Computed values

L12 TiPd3 (111) [Pm-3m, cubic], slab thickness = 6.7 Å by PBE -> theoretical band gap 0.00 eV
Sn3CdSeTe3 [Pmmm, orthorhombic] by HSE03 -> theoretical band gap 0.00 eV
zinc-blende GaP (110) [F-43m, cubic], slab thickness = 7.7 Å by PBE0@PBE -> theoretical band gap 2.53 eV [expt.: bulk GaP (F-43m): band gap = 2.26 eV (approximate)]
In2SeS [P3m1, trigonal] by HSE06@PBE -> theoretical band gap 1.16 eV
α-cristobalite GeO2 [P4_12_12, tetragonal] by SCAN -> theoretical band gap 4.10 eV [expt.: GeO2 (rutile, P42/mnm): band gap = 4.6 eV (single crystal, spectroscopic ellipsometry)]
GaAl2Sb3 [Cm, monoclinic] by PBE -> theoretical band gap 0.67 eV
Sb2AsS2 (110) [C2/m, monoclinic], slab thickness = 3.7 Å by PBEsol (remark: doubtful: the gap is so narrow that the bands may be crossed or inverted) -> theoretical band gap 0.02 eV
Sn3Ge5 [Cm, monoclinic] by PBEsol -> theoretical band gap 0.00 eV
BiSbTe3 [C2/m] by HSE06 -> theoretical band gap 0.35 eV
GaAlSb2 [P3m1], (11-20) surface, 6.5 Å film by HSE06@PBE -> theoretical band gap 0.91 eV
KLi4NbO5 [P-1, triclinic] by HSE06@PBE -> theoretical band gap 6.13 eV
Sc4InN5 (100) [I4/m, tetragonal], slab thickness = 3.6 Å by PBE -> theoretical band gap 0.89 eV
CaH2 [Fm-3m] by HSE06 -> theoretical band gap 1.02 eV
2H-SiC (10-10) [P6_3mc, hexagonal], 13.3 Å film with H-terminated surfaces by PBEsol -> theoretical band gap 2.44 eV [expt.: bulk SiC (P63mc): band gap = 3.33 eV (optical)]
Ga2AsSb [P3m1] by HSEsol -> theoretical band gap 0.00 eV [expt.: GaAs0.5Sb0.5 (alloy, F-43m): band gap = 0.81 eV]
InTe (110) [C2/m, monoclinic], slab thickness = 8.3 Å by r2SCAN+rVV10 -> theoretical band gap 0.63 eV [expt.: bulk InTe (I4/mcm): band gap = 0.22 eV (polycrystal, optical absorption)]
WAs2 (100) [C2/m, monoclinic], slab thickness = 4.0 Å by PBEsol -> theoretical band gap 0.00 eV
MgV2O6 (010) [C2/m, monoclinic], slab thickness = 3.5 Å by BLYP -> theoretical band gap 2.37 eV
TiTa (010) [Cmmm, orthorhombic], slab thickness = 13.9 Å by PBEsol -> theoretical band gap 0.00 eV
Zn2STe (11-20) [R3m, rhombohedral], slab thickness = 8.1 Å by HSE06@PBE -> theoretical band gap 2.75 eV [expt.: bulk ZnS0.5Te0.5 (alloy): band gap = 2.36 eV]
WMoGe2Si2 [Cmmm] by PBE -> theoretical band gap 0.00 eV
NiMg [Pm-3m, cubic] by PBE -> theoretical band gap 0.00 eV
HfNbC2 (10-10) [R-3m, rhombohedral], slab thickness = 3.7 Å by PBE -> theoretical band gap 0.00 eV
W2S3Se [Cm, monoclinic] by HSE06 -> theoretical band gap 1.41 eV